Computed values

- zinc-blende ZnS (F-43m), at 6 GPa: PET-OMAD-S (machine-learned potential) lattice thermal conductivity at room temperature, averaged over x, y and z 43.75 W m⁻¹ K⁻¹, isotopically pure lattice thermal conductivity κ_pure at room temperature, averaged over x, y and z 51.55 W m⁻¹ K⁻¹ [measured: ZnS (F-43m) at ambient pressure: thermal conductivity = 27 W/(m K) (m-ZnS grade)]
- intermetallic BaAl4 (Fmmm): DFT (PBEsol) VRH shear modulus G 32.20 GPa, Young's modulus (Voigt–Reuss–Hill average) 80.93 GPa, largest normal-mode wavenumber at the simulation cell's Brillouin-zone center 348.3 cm^-1, Poisson's ratio νH in the Hill approximation 0.257, longitudinal sound velocity vl (polycrystalline) 5.263 km s⁻¹, isotropic aggregate VS 3.011 km s⁻¹
- LiBaAs (P63/mmc): DFT (LDA) (remark: without LO-TO splitting) highest Γ-point phonon frequency 351 cm^-1
- MgPbSe2 (magnesium lead selenide) (P4/mmm): DFT (PBEsol) cell volume per atom 25.0 Å3/atom
- alpha-Ti (P63/mmc): DFT (r2SCAN) DOS near EF (about ±0.2 eV) 0.899 states/eV per atom, average Fermi velocity 2.970 10⁵ m/s
- w-BN (P63mc): DFT (PBEsol) elastic stiffness constant C13 61.36 GPa, elastic stiffness constant C33 1047 GPa, elastic stiffness constant C44 332.9 GPa, Poisson's ratio νH in the Hill approximation 0.122, empirical Vickers hardness estimate 58.72 GPa, longitudinal sound velocity vl (polycrystalline) 16.07 km s⁻¹ [measured: Knoop hardness = 3400 kgf/mm², or 33.34 GPa (wurtzite), longitudinal speed of sound = 16000 m/s (wurtzite, orientational average, inelastic X-ray scattering); BN (F-43m): Poisson's ratio = 0.12 (single crystal, dense-aggregate value from single-crystal elastic constants)]
- antifluorite Na2S (Fm-3m): PBEsol+SOC (remark: doubtful) directional harmonic mean hole mass ⟨1/mh*⟩⁻¹ 0.964 m₀
- InGaB2N4 (I-4): DFT (PBEsol) (remark: doubtful) c-axis κ_lat at room temperature 31.24 W m⁻¹ K⁻¹
- kotulskite (PdTe) (P63/mmc): DFT (PBE) cell volume per atom 22.0 Å3/atom [measured: volume = 21.17 Å³/atom (diffraction)]
- Ta3TiC4 (tantalum titanium carbide) (Pm-3m): DFT (PBE) formation enthalpy -0.76 eV/atom
- AlCo2Ag (P4/mmm): DFT (PBE) net magnetic moment μ 0.53 μB/atom
- ordered Zn0.75Cd0.25Te (P-43m): DFT (PBE) calculated bandgap energy 1.15 eV
- zinc-blende BeTe, -2% uniaxial strain along [111]: CHGNet 0.3.0 (machine-learned potential) cell volume per atom 22.3 Å3/atom
- AlN (aluminum nitride), -0.75% uniaxial strain along [11-20]: rSCAN E_strain 0.681 meV per atom, uniaxial tensile stress (negative in compression) -2.711 GPa
- LaAl2Sb2 (lanthanum aluminum antimonide) (P-3m1), on the lattice of LaAl2Ge2: DFT (r2SCAN) ρ0λ along c 16.33 10⁻¹⁶ Ω m²
- PbTiO3 (P4mm), +1.5% biaxial strain in the (001) plane: DFT (r2SCAN) calculated Eg (direct) 2.265 eV
- W2NbC3 (tungsten niobium carbide) (P-6m2): DFT (r2SCAN) DOS near EF (about ±0.2 eV) 0.345 states/eV per atom, VRH shear modulus G 220.9 GPa, Young's modulus (Voigt–Reuss–Hill average) 549.0 GPa, elastic stiffness constant C11 620.3 GPa, elastic stiffness constant C12 230.0 GPa, elastic stiffness constant C13 156.4 GPa
- intermetallic LaIn3 (Pm-3m), +4.5% uniaxial strain along [110]: DFT (PBEsol) DOS near EF (about ±0.2 eV) 0.519 states/eV per atom, polarization-averaged intraband plasma energy 5.591 eV, ρ × λ (directional average) 13.14 10⁻¹⁶ Ω m², uniaxial tensile stress (negative in compression) 3.074 GPa
- AuIn2 (Fm-3m), +2% uniaxial strain along [110]: DFT (r2SCAN) cell volume per atom 23.8 Å3/atom [measured: unstrained AuIn2 (Fm-3m): volume = 22.91 Å³/atom (diffraction)]
- ordered Ge0.25Si0.75 (Fmm2): hybrid DFT (HSE06) calculated Eg (direct) 0.919 eV
- zinc-blende AlP (F-43m), -0.5% biaxial strain in the (001) plane: PBE+D3 me* 0.33 m₀
- 2H-SiC (P6_3mc), -1.6% biaxial strain in the (11-20) plane: DFT (PBEsol) VRH shear modulus G 187.9 GPa, Young's modulus (Voigt–Reuss–Hill average) 449.4 GPa, E_strain 9.578 meV per atom, average in-plane stress (σxx + σyy)/2 (tensile > 0) -9.188 GPa, Poisson's ratio νH in the Hill approximation 0.196 [measured: unstrained SiC (phase not stated): shear modulus = 170 GPa (ceramic, sintered plate, average of nine points, ultrasonic pulse-echo), Young's modulus = 420 GPa (ceramic), Poisson's ratio = 0.16 (engineering ceramic)]
- AlBAs2 (R3m), -2.25% biaxial strain in the (0001) plane: DFT (PBEsol) out-of-plane strain normal to (0001) 0.907 %
- intermetallic RuMo (R-3m), on the lattice of RuNi: DFT (PBEsol) DOS near EF (about ±0.2 eV) 0.851 states/eV per atom, average Fermi velocity 6.926 10⁵ m/s, polarization-averaged intraband plasma energy 10.73 eV, ab-plane unscreened plasma frequency 11.38 eV, intraband plasma energy for polarisation parallel to the c axis 9.307 eV, ρ × λ (directional average) 3.739 10⁻¹⁶ Ω m²
- rock-salt ScSb (Fm-3m), at 4.5 GPa: PET-OMAD-S (machine-learned potential) cell volume per atom 23.1 Å3/atom [measured: ScSb (Fm-3m) at ambient pressure: volume = 24.87 Å³/atom (diffraction)]
- intermetallic TiCoCu2 (P4mm): optB88-vdW (remark: doubtful) DOS near EF (about ±0.2 eV) 0.625 states/eV per atom
- ordered Mg0.75Cd0.25Se (P-43m): PET-OMat-S+D3(BJ) (machine-learned potential) lattice thermal conductivity at room temperature, averaged over x, y and z 6.417 W m⁻¹ K⁻¹, isotopically pure lattice thermal conductivity κ_pure at room temperature, averaged over x, y and z 6.644 W m⁻¹ K⁻¹
- intermetallic TiAg3 (P4/mmm): DFT (r2SCAN) resistivity–mean free path product in the basal plane 8.240 10⁻¹⁶ Ω m², ρ0λ along c 12.96 10⁻¹⁶ Ω m²
- hexagonal Y2O2S (P-3m1): DFT (PBE) cell volume per atom 16.5 Å3/atom
- TiN (titanium nitride), at 6 GPa: DFT (PBEsol) cell volume per atom 9.1 Å3/atom [measured: TiN (Fm-3m) at ambient pressure: volume = 9.51 Å³/atom (diffraction)]
- HfZr2N3 (hafnium zirconium nitride) (I4/mmm): PW91 formation enthalpy -2.03 eV/atom
- Heusler ScPd2Sn: DFT (PBEsol) DOS near EF (about ±0.2 eV) 0.483 states/eV per atom, average Fermi velocity 4.929 10⁵ m/s, VRH shear modulus G 35.59 GPa, Young's modulus (Voigt–Reuss–Hill average) 98.55 GPa, elastic stiffness constant C11 159.5 GPa, elastic stiffness constant C12 133.7 GPa